{"compound": "Al₃C₃In", "space_group": "P6̄m2", "system": "N_C center (5-fold site), x_N = 16.7%", "method": "RPBE+D3", "mean density of states in a window of roughly ±0.4 eV centred on EF [states/eV per atom]": 0.211}
{"compound": "HfWO5", "space_group": "Pmc21", "system": "neutral W-on-Hf antisite, 28-atom cell", "method": "DFT (PBEsol)", "mean radial displacement of the defect's first coordination shell (positive outward) [Å]": -0.113, "maximum host-atom displacement Δr_max [Å]": 0.163}
{"compound": "fcc cobalt", "system": "Au_Co center, 1/27 substitution", "method": "DFT (PBE)", "a-axis lattice constant [Å]": 3.547, "mean dopant–neighbour distance over the 12 closest atoms [Å]": 2.580, "lattice volume change on a per-atom basis [%]": 2.502}
{"compound": "CdCl2", "space_group": "R-3m", "method": "PET-OMat-S+D3(BJ) (machine-learned potential)", "atomic volume [Å^3/atom]": 25.2, "expt.": "volume = 24.94 Å³/atom (diffraction)"}